Computed values

According to B3LYP, chalcopyrite silver indium telluride (on the r2SCAN+rVV10 structure) has a computed minimum direct energy gap of 1.18 eV. As measured, it has a smallest direct gap of 1.12 eV (300 K, absorption). According to r2SCAN+U, O'3-sodium nickelate (space group C2/m) has a computed minimum direct energy gap of 1.02 eV. At the mBJ level, InI (space group Cmcm) (on the r2SCAN+rVV10 structure) shows a computed minimum direct energy gap of 1.50 eV. According to r2SCANh, siderite (FeCO3) (space group R-3c) has a computed minimum direct energy gap of 2.69 eV. At the DFT-HSE06 level, NaMgF3 (sodium magnesium fluoride) (space group Pnma) shows a computed minimum direct energy gap of 9.25 eV. According to revTPSS, CsBiGeS4 (space group P21/c) has a computed minimum direct energy gap of 2.06 eV. According to DFT-HSE06, ilmenite NiTiO3 (space group R-3) has a computed minimum direct energy gap of 4.41 eV. According to HSE06+D3, orthorhombic silver sulphate (space group Fddd) has a computed minimum direct energy gap of 3.32 eV. At the revPBE level, witherite (barium carbonate) shows a computed minimum direct energy gap of 4.58 eV. According to r2SCAN+D4, Na2ZnSn2S6 (space group Fdd2) has a computed minimum direct energy gap of 2.22 eV. In the lab, it shows a band gap of 2.71 eV (orthorhombic). At the r2SCAN0 level, α-tin monoselenide shows a computed minimum direct energy gap of 2.45 eV. In the lab, SnSe (Pnma) shows a smallest direct gap of 1.05 eV (orthorhombic layered Pmcn, 300 K, polarised white-light reflection/transmission). According to DD-RSH-CAM with spin-orbit coupling, La2Ti2O7 (lanthanum dititanate) (space group P21) (on the r2SCAN structure) has a computed minimum direct energy gap of 5.60 eV. In experiments on it, the optical gap is 4.0 eV.